* BaSrTi₂O₆ (BST50) (P4/mmm, tetragonal): rSCAN (remark: doubtful: it includes the strain energy of another functional's geometry) ΔHf -3.46 eV/atom
* Li₂CuTeS₃I (Cm, monoclinic), -1% biaxial strain in the (010) plane: PBE+D3 (remark: doubtful) hole effective mass mh* harmonically averaged over directions 0.820 m_e
* PbSi4C5 (R3m): r2SCAN meta-GGA electron band mass 0.43 m_e
* ordered Hf₀.₂₅Ti₀.₇₅O₂ (P2, monoclinic), +1% uniaxial strain along [001]: DFT (PBEsol) theoretical VBM–CBM gap 2.72 eV
* TiPt₃Si₄ (Pm, monoclinic), -1.5% biaxial strain in the (001) plane: PET-MAD-S 1.6 (machine-learned potential) average volume per atom 15.0 A^3/atom
* ordered In₀.₇₅Ga₀.₂₅Te (I422, tetragonal), -3% biaxial strain in the (110) plane: HSEsol theoretical VBM–CBM gap 0.30 eV
* MnCo3 (R-3m), -1.5% biaxial strain in the (0001) plane: DFT (PBEsol) perpendicular strain ε⊥ along the (0001) normal 0.980 %
* rock-salt strontium oxide (Fm3̄m, cubic), at 8 GPa: rigid-ion Morse (force field) average volume per atom 15.6 A^3/atom; vs measured: SrO (Fm-3m) at ambient pressure: volume = 17.01 Å³/atom (diffraction)
* antifluorite sodium oxide, -2.4% uniaxial strain along [111]: DFT (PBE) unit-cell parameter a 5.575 Å, volumetric mass density 2.377 g/cm³, avg. NN distance rNN 2.372 Å, smallest first-neighbour distance of sodium 2.372 Å, longest Na–neighbour distance in the first coordination sphere 2.428 Å, avg. transverse strain εT 0.682 %; vs measured: unstrained Na2O (Fm-3m): density = 2.395 g/cm³; unstrained Na2O (fcc, Fm-3m): a = 5.56 Å (298 K)
* AuInSn (Cm), +2% biaxial strain in the (001) plane: DFT (PBEsol) average volume per atom 25.0 A^3/atom
* MnCu₃Ni₂O₆ (P3̄m1, trigonal): r2SCAN meta-GGA net magnetic moment μ 0.50 μB per atom
* PdPtSe₂S₂, 2D sheet, +2.25% uniaxial strain along a shortest lattice vector, other dimensions held: PET-OMAD-S+D3(BJ) (machine-learned potential) (remark: without LO-TO splitting) ω_max(Γ) 423 cm^-1
* Li2HSeCl (Imma): DFT (PBE) average volume per atom 20.9 A^3/atom
* ordered In₀.₅Al₀.₅N (P3m1, trigonal), +0.5% biaxial strain in the (0001) plane: DFT (PBEsol) (remark: without LO-TO splitting) ω_max(Γ) 702 cm^-1
* Sr₂ZrTiO₆ (Fm3̄m, cubic): PBEsol+U relative total energy (P4/mmm phase taken as zero) -13.66 meV/atom
* BaPd₂P₂ (P4/mmm, tetragonal), on the lattice of BaPd2As2: DFT-LDA (remark: doubtful) electronic DOS in a window of about ±0.2 eV centered on the Fermi energy 0.272 states/eV per atom